Computed values

When N2NbTa (P-6m2, #187) is calculated with PET-OMat-S (machine-learned potential) (remark: without LO-TO splitting), the ω_max(Γ) is 646 cm⁻¹.
When Ge2Si (Fm-3m, #225) (at the lattice parameters of Ni2Si) is calculated with GGA-PBE (remark: without LO-TO splitting), the ω_max(Γ) is 467 cm⁻¹.
When Cl2N2SnTi (Pmm2, #25) is calculated with SevenNet-0+D3(BJ) (machine-learned potential) (remark: without LO-TO splitting), the ω_max(Γ) is 705 cm⁻¹.
We ran r²SCAN on InN2Sc (R-3m, #166) (remark: without LO-TO splitting) and found that its ω_max(Γ) is 598 cm⁻¹.
When CuBiPCl (P3m1) is calculated with LDA (remark: without LO-TO splitting), the ω_max(Γ) is 292 cm⁻¹.
When Fe3Mn (Pm-3m, #221) (+1.5% (001) biaxial strain) is calculated with MACE-MPA-0 (machine-learned potential) (remark: without LO-TO splitting), the ω_max(Γ) is 164 cm⁻¹.
We ran SevenNet-0 (machine-learned potential) on ScIrSi3 (I4mm) (remark: without LO-TO splitting) and found that its ω_max(Γ) is 426 cm⁻¹.
When CCd2Na4S2 (P4/mmm, #123) is calculated with GGA-PBE (remark: without LO-TO splitting), the ω_max(Γ) is 305 cm⁻¹.
We ran GGA-PBEsol on AlCoNbNi (Pmmm, #47) (remark: without LO-TO splitting) and found that its ω_max(Γ) is 317 cm⁻¹.
When B2 TiZn (Pm-3m) is calculated with CHGNet 0.3.0 (machine-learned potential) (remark: without LO-TO splitting), the ω_max(Γ) is 170 cm⁻¹.
When LiCdAuSn (F-43m) is calculated with PET-OMat-S (machine-learned potential) (remark: without LO-TO splitting), the ω_max(Γ) is 226 cm⁻¹.
We ran GGA-PBEsol on S2Sn (Fd-3m, #227) (+1% [110] uniaxial strain) (remark: without LO-TO splitting) and found that its ω_max(Γ) is 315 cm⁻¹. As measured, unstrained S2Sn (P-3m1) has a highest zone-centre phonon of 339 cm⁻¹ (single crystal, room-temperature far-infrared reflectivity).
We ran PET-OMat-S (machine-learned potential) on HfO4V (P-4m2, #115) (remark: without LO-TO splitting) and found that its ω_max(Γ) is 670 cm⁻¹.
We ran GGA-PBE on GaAlPSb (R3m) (+2% biaxial strain in the (0001) plane, other dimensions held) (remark: without LO-TO splitting) and found that its ω_max(Γ) is 335 cm⁻¹.
When MgO2Zn (Pmc2_1, #26) (-1.6% [100] uniaxial strain) is calculated with GGA-PBEsol (remark: without LO-TO splitting), the ω_max(Γ) is 552 cm⁻¹.
We ran GGA-PBE on C5Si3Ti2 (R3m, #160) (at the lattice parameters of Zr2Si3C5) (remark: without LO-TO splitting) and found that its ω_max(Γ) is 711 cm⁻¹.
When WSiC2 (R3m) is calculated with PET-OMat-S (machine-learned potential) (remark: without LO-TO splitting), the ω_max(Γ) is 760 cm⁻¹.
We ran PBEsol+D3(BJ) on O2Si (P6_322, #182) (6 GPa) (remark: without LO-TO splitting) and found that its ω_max(Γ) is 1327 cm⁻¹. In the lab, O2Si (rutile (stishovite), P42/mnm) at ambient pressure shows a highest zone-centre phonon of 967 cm⁻¹ (Raman scattering).
We ran GGA-PBEsol on INa (Fm-3m, #225) (remark: without LO-TO splitting) and found that its ω_max(Γ) is 121 cm⁻¹. Experimentally, INa (Fm-3m) has a highest zone-centre phonon of 115 cm⁻¹ (film, far-infrared transmission).
When NaCl-type AgCl (-1% (001) biaxial strain) is calculated with LDA (remark: without LO-TO splitting), the ω_max(Γ) is 145 cm⁻¹. In experiments on unstrained AgCl (Fm-3m), the highest zone-centre phonon is 119 cm⁻¹ (25 K, far-infrared reflection).
When CaPbTe2 (P4/mmm) (+2.4% biaxial strain in the (001) plane, other dimensions held) is calculated with GGA-PBE (remark: without LO-TO splitting), the ω_max(Γ) is 142 cm⁻¹.
When CCd4Cl4 (I4/mmm, #139) is calculated with SevenNet-l3i5 (machine-learned potential) (remark: without LO-TO splitting), the ω_max(Γ) is 412 cm⁻¹.
We ran GGA-PBE on As3BGa2 (P3m1, #156) (+1% (0001) biaxial strain) (remark: without LO-TO splitting) and found that its ω_max(Γ) is 605 cm⁻¹.
When Ge-I is calculated with GGA-PBE (remark: without LO-TO splitting), the ω_max(Γ) is 277 cm⁻¹. When it is measured, the highest zone-centre phonon is 300.5 cm⁻¹ (diamond cubic, 300 K, micro-Raman spectroscopy).